{"formula": "YOCl", "sg": "P4/nmm", "case": "Se substituting for Cl, under -1.5% of biaxial strain in the (001) plane, 1 in 8", "xc": "HSE06@PBE", "calculated max. energy gap near E_F [eV]": 4.075, "calculated E_LUMO − E_HOMO [eV]": 1.149, "net μ_spin per cell [μ_B]": 1, "maximum atom-resolved spin moment [μ_B]": 0.300}
{"formula": "CuAu-ordered AlGaAs2", "sg": "P-4m2", "xc": "PBE+D3(BJ)", "calculated max. energy gap near E_F [eV]": 1.071, "calculated E_LUMO − E_HOMO [eV]": 1.071}
{"formula": "tetragonal Sc₂AlN₃", "sg": "I4/mmm", "case": "Al_Sc⁰ defect, simulation box of 30 atoms", "xc": "HSEsol", "calculated max. energy gap near E_F [eV]": 1.488, "calculated E_LUMO − E_HOMO [eV]": 1.488}
{"formula": "tetragonal ordered Ge₀.₅Si₂.₅N₄", "sg": "I4̄", "case": "V_N⁰ defect (next to 3 Si), simulation box of 28 atoms", "xc": "HSE06 hybrid DFT", "calculated max. energy gap near E_F [eV]": 1.545, "calculated E_LUMO − E_HOMO [eV]": 1.109, "net μ_spin per cell [μ_B]": 0.998, "maximum atom-resolved spin moment [μ_B]": 0.216}
{"formula": "tetragonal CaPbMo₂O₈", "sg": "I4̄", "case": "Ca_Mo⁰ defect (site 2 of 2), simulation box of 24 atoms", "xc": "HSE06@PBE", "calculated max. energy gap near E_F [eV]": 3.084, "calculated E_LUMO − E_HOMO [eV]": 3.084}
{"formula": "SnGeC2", "case": "neutral Ge vacancy in a sheet, 32-atom cell", "xc": "DFT (PBE)", "calculated max. energy gap near E_F [eV]": 0.652, "calculated E_LUMO − E_HOMO [eV]": 0.000}
{"formula": "monoclinic YSc₄InN₆", "sg": "C2/m", "case": "Zr_Sc defect (site 2 of 2), site fraction 1/12", "xc": "optB88-vdW", "calculated max. energy gap near E_F [eV]": 0.811, "calculated E_LUMO − E_HOMO [eV]": 0.000}
{"formula": "TiSi4C5", "sg": "R3m", "case": "N substituting for C (site 4 of 5), 20% N", "xc": "mBJ", "remark": "doubtful", "calculated max. energy gap near E_F [eV]": 1.124}
{"formula": "Mg4ZrTiO8", "sg": "C2/m", "case": "neutral Mg vacancy (6-fold site), 28-atom cell", "xc": "DFT-LDA", "calculated max. energy gap near E_F [eV]": 2.058, "calculated E_LUMO − E_HOMO [eV]": 0.298}
{"formula": "CdZn5S3Se3", "sg": "P3m1", "case": "Ga substituting for Zn (site 3 of 5), 5% Ga", "xc": "HSE06 hybrid DFT", "calculated max. energy gap near E_F [eV]": 0.981, "calculated E_LUMO − E_HOMO [eV]": 0.000}
{"formula": "trigonal SrMg₂FeH₈", "sg": "P3̄m1", "case": "Fe_Mg⁰ defect, simulation box of 36 atoms", "xc": "HSE06 hybrid DFT", "remark": "doubtful", "calculated max. energy gap near E_F [eV]": 3.086}
{"formula": "Al2PAs", "sg": "R3m", "case": "neutral Al vacancy (next to 1 As and 3 P), 28-atom cell", "xc": "PBE+D3", "calculated max. energy gap near E_F [eV]": 1.212, "calculated E_LUMO − E_HOMO [eV]": 0.000}
{"formula": "HfSnS4", "sg": "Imma", "case": "neutral S vacancy (next to 1 Hf and 2 Sn), 24-atom cell", "xc": "HSE06@PBE", "calculated max. energy gap near E_F [eV]": 0.882, "calculated E_LUMO − E_HOMO [eV]": 0.882}
{"formula": "rutile (titanium(IV) oxide)", "xc": "DFT (PBE)", "calculated max. energy gap near E_F [eV]": 1.797, "calculated E_LUMO − E_HOMO [eV]": 1.797, "measured": "band gap 3.1 eV (rutile, bulk)"}
{"formula": "Ga2AlN3", "sg": "Cm", "xc": "DFT (PBE)", "calculated max. energy gap near E_F [eV]": 2.549, "calculated E_LUMO − E_HOMO [eV]": 2.549, "measured": "Ga2AlN3 (alloy, P63mc): band gap 4.09 eV (film, photoluminescence peak)"}
{"formula": "cubic K₂TaNbO₆", "sg": "Fm3̄m", "case": "Na_K defect, site fraction 1/8", "xc": "HSE06@PBE", "calculated max. energy gap near E_F [eV]": 3.800, "calculated E_LUMO − E_HOMO [eV]": 3.800, "measured": "undoped KTa0.5Nb0.5O3 (alloy): band gap 3.6 eV"}
{"formula": "tetragonal ordered Cd₀.₅Zn₀.₅Te", "sg": "P4̄m2", "xc": "DFT (PBE)", "calculated max. energy gap near E_F [eV]": 0.736, "calculated E_LUMO − E_HOMO [eV]": 0.736}
{"formula": "α-trisilicon tetranitride", "case": "V_N⁰ defect (site 2 of 4), simulation box of 28 atoms", "xc": "DFT (PBE)", "calculated max. energy gap near E_F [eV]": 2.411, "calculated E_LUMO − E_HOMO [eV]": 0.000, "measured": "undoped Si3N4 (P31c): optical gap 5.6 eV (powder, diffuse reflectance edge)"}
{"formula": "rhombohedral Mg₆ZnO₇", "sg": "R3̄m", "xc": "DFT (PBE)", "calculated max. energy gap near E_F [eV]": 3.329, "calculated E_LUMO − E_HOMO [eV]": 3.329}
{"formula": "zincblende aluminum monophosphide", "xc": "HSE06 hybrid DFT", "calculated max. energy gap near E_F [eV]": 2.294, "calculated E_LUMO − E_HOMO [eV]": 2.294, "measured": "band gap 2.45 eV (300 K)"}
{"formula": "3C-gallium monophosphide", "case": "Oᵢ⁰ defect, simulation box of 32 atoms", "xc": "HSE06@PBE", "calculated max. energy gap near E_F [eV]": 2.050, "calculated E_LUMO − E_HOMO [eV]": 2.050, "measured": "undoped GaP (F-43m): band gap 2.24 eV (300 K)"}
{"formula": "monoclinic Mg₅ZnO₆", "sg": "C2/m", "case": "N_O defect (next to 5 Mg and 1 Zn), site fraction 1/12", "xc": "HSE03", "calculated max. energy gap near E_F [eV]": 2.924, "calculated E_LUMO − E_HOMO [eV]": 0.000, "net μ_spin per cell [μ_B]": 1, "maximum atom-resolved spin moment [μ_B]": 0.498}
{"formula": "hexagonal trisodium bismuthide", "sg": "P6₃/mmc", "xc": "HSEsol", "calculated max. energy gap near E_F [eV]": 0.240, "calculated E_LUMO − E_HOMO [eV]": 0.240, "measured": "Na3Bi (6-layer polytype, P63/mmc): band gap 0.07 eV (film, 4 layers, 4.5 K, scanning tunnelling spectroscopy)"}
{"formula": "rocksalt calcium monoselenide", "sg": "Fm3̄m", "case": "Cl_Se defect, site fraction 1/16", "xc": "LAK", "calculated max. energy gap near E_F [eV]": 2.870, "calculated E_LUMO − E_HOMO [eV]": 0.000, "measured": "undoped CaSe (Fm-3m): band gap 3.85 eV"}
{"formula": "trigonal GeBi₂Sb₂Te₇", "sg": "P3m1", "case": "Ti_Sb defect (site 2 of 2), site fraction 1/6", "xc": "HSE06 hybrid DFT", "remark": "doubtful", "calculated max. energy gap near E_F [eV]": 0.299}
{"formula": "scheelite-type zirconium orthogermanate", "case": "Ge_Zr⁰ defect, simulation box of 24 atoms", "xc": "DFT-LDA", "calculated max. energy gap near E_F [eV]": 1.771, "calculated E_LUMO − E_HOMO [eV]": 1.771}
{"formula": "trigonal GaAl₅P₃As₃", "sg": "P3m1", "xc": "HSE06@PBE", "calculated max. energy gap near E_F [eV]": 2.027, "calculated E_LUMO − E_HOMO [eV]": 2.027}
{"formula": "cubic Cs₄ZnCl₆", "sg": "Im3̄m", "case": "Br_Cl defect, site fraction 1/18", "xc": "HSE06 hybrid DFT", "calculated max. energy gap near E_F [eV]": 4.627, "calculated E_LUMO − E_HOMO [eV]": 4.627}
{"formula": "monoclinic K₂Hg₃Ge₂S₈", "sg": "C2", "xc": "DFT (PBEsol)", "calculated max. energy gap near E_F [eV]": 1.435, "calculated E_LUMO − E_HOMO [eV]": 1.435, "measured": "band gap 2.7 eV"}
{"formula": "stannic selenide", "case": "isolated sheet", "xc": "DFT (PBE)", "calculated max. energy gap near E_F [eV]": 0.782, "calculated E_LUMO − E_HOMO [eV]": 0.782}
{"formula": "galena (PbS)", "sg": "Fm-3m", "case": "neutral S interstitial, 32-atom cell", "xc": "HSE06@PBE", "calculated max. energy gap near E_F [eV]": 0.813, "calculated E_LUMO − E_HOMO [eV]": 0.813, "measured": "undoped PbS (Fm-3m): band gap 0.41 eV (bulk)"}
{"formula": "Cu2O", "sg": "Pn-3m", "case": "Mn substituting for Cu, 1 in 32", "xc": "HSE06 hybrid DFT", "calculated max. energy gap near E_F [eV]": 1.212, "calculated E_LUMO − E_HOMO [eV]": 0.590, "net μ_spin per cell [μ_B]": 4, "maximum atom-resolved spin moment [μ_B]": 4.240, "measured": "undoped Cu2O (Pn-3m): band gap 2.2 eV (direct)"}